tetragonal SiS2 [I-42d] was studied in PBEsol, where its theoretical E_g equals 2.91 eV.
NiTi3O6 [R3, rhombohedral] was studied in PBE, where its bulk modulus equals 191 GPa.
MnP-type NiSi [Pnma] was studied in LDA (remark: doubtful: it includes the strain energy of another functional's geometry), where its ΔH_f equals -0.60 eV atom⁻¹. In the lab, NiSi (Pnma) shows a formation enthalpy of -86.3 kJ/mol.
Within r2SCAN, a neutral Se vacancy in sulvanite-type Cu3TaSe4 [P-43m] (32-atom cell, from the pure elements) is found to have an E_f of 4.05 eV.
Within MACE-MPA-0 (machine-learned potential), SnSi4C5 [R3m] is found to have a Hill-averaged shear modulus G_H of 124.9 GPa, a polycrystalline Young's modulus (Hill) of 307.2 GPa, an elastic constant C11 of 374.8 GPa, an elastic constant C12 of 108.6 GPa, an elastic constant C13 of 78.30 GPa and an elastic constant C33 of 428.7 GPa.
MoPI [P6_3mc, hexagonal] was studied in LDA, where its electronic DOS in a window of about ±0.2 eV centered on the Fermi energy equals 0.307 states/eV per atom.
A bismuth-for-selenium substitution (Bi(Se)) in ordered MoSe0.5Te1.5 [P3m1, trigonal] (sublattice concentration 1/4) was studied in LDA (remark: doubtful: it includes the strain energy of another functional's geometry), where its substitution energy E_sub equals 1.87 eV.
Within PBEsol, the ordered TiNiGe0.5Si0.5(010) surface [P2_1/m, monoclinic] (t_film = 7.3 Å) is found to have an electronic DOS in a window of about ±0.2 eV centered on the Fermi energy of 1.029 states/eV per atom.
Al2YN3 [Cmc2_1, orthorhombic] was studied in HSE06@PBE, where its theoretical E_g equals 3.61 eV.
Within GFN1-xTB (tight binding), ordered In0.5Ga0.5P0.5As0.5 [P3m1, trigonal] is found to have an elastic constant C44 of 21.79 GPa, a Hill-averaged Poisson ratio of 0.316, a longitudinal sound speed in the polycrystalline material of 4.511 km s⁻¹, an isotropic aggregate V_S of 2.341 km s⁻¹ and a Debye temperature from elastic constants of 268.9 K.
Within WC, a tellurium-for-antimony substitution (Te(Sb)) (next to 3 Al and 1 In) in ordered In0.25Ga0.25Al0.5Sb [Cm, monoclinic] (with 25% tellurium) is found to have a theoretical energy gap between occupied and unoccupied states of 0.000 eV.
A nitrogen-for-oxygen substitution (N(O)) (site 3 of 4) in bronze-phase TiO2 (with 12.5% nitrogen) was studied in PBEsol, where its total spin magnetic moment of the cell equals 1 Bohr magnetons and its largest atomic spin magnetic moment equals 0.272 Bohr magnetons.
the alpha-Sn(001) surface [Fd-3m, cubic] (slab thickness 19.9 Å, H-passivated) was studied in PBE, where its electron work function equals 4.60 eV.
Within SevenNet-l3i5+D3(BJ) (machine-learned potential), ZnGeN2 [R3m, rhombohedral] (remark: without LO-TO splitting) is found to have a maximum zone-center phonon frequency (no LO-TO splitting) of 770 cm-1. In the lab, ZnGeN2 (Pna21) shows a highest zone-centre phonon of 785.9 cm⁻¹ (single crystal, polarized micro-Raman).
ordered In0.2Ga0.4Al0.4Sb [R3m, rhombohedral] was studied in PBEsol, where its ΔH_f equals -0.09 eV atom⁻¹.
Within PBEsol, the NbTiZr2N4(010) surface [C2/m, monoclinic] (t_film = 6.3 Å) is found to have an electronic DOS in a window of about ±0.2 eV centered on the Fermi energy of 0.493 states/eV per atom.
Within r2SCAN, a neutral Li interstitial in La2ReO5 [P4/n] (32-atom cell) is found to have a total spin magnetic moment of the cell of 0.967 Bohr magnetons and a largest atomic spin magnetic moment of 0.402 Bohr magnetons.
Within rev-vdW-DF2, the (100) surface of Ag2HgSiTe4 [I-42m] (15.7 Å film) is found to have a theoretical E_g of 0.67 eV.
A neutral P-on-As antisite (next to 2 Al and 2 In) in InAl6P5As2 [Imm2] (28-atom cell) was studied in PBEsol, where its average outward breathing displacement of the defect's nearest neighbours equals -0.060 Å and its maximum host-atom displacement equals 0.064 Å.
A freestanding sheet of Fe2AsI [P4mm, tetragonal] (layer count 2) was studied in LDA, where its magnetic moment equals 1.29 μB/atom.
Within PET-MAD-S 1.6 (machine-learned potential), a neutral lattice vacancy (V(Si)) in 2H-Si (supercell size: 36 atoms, reference: pure elements) is found to have an E_f of 4.13 eV. As measured, Si (Fd-3m) has a vacancy formation energy of 3.85 eV (neutral vacancy).
Within PBEsol, the SnGeSi4(100) surface [Imm2, orthorhombic] (slab thickness 4.0 Å, H-passivated) is found to have a theoretical direct band gap of 1.463 eV.
Within LDA, a neutral iridium-site vacancy (V(Ir)) (site 2 of 2) in a sheet of NbIr2BiS8 (supercell size: 36 atoms) is found to have an ionisation energy of 5.81 eV.
A neutral phosphorus-site vacancy (V(P)) (site 2 of 3) in In6P5As [C222, orthorhombic] (supercell size: 24 atoms, reference: pure elements) was studied in r2SCAN, where its E_f equals 2.83 eV.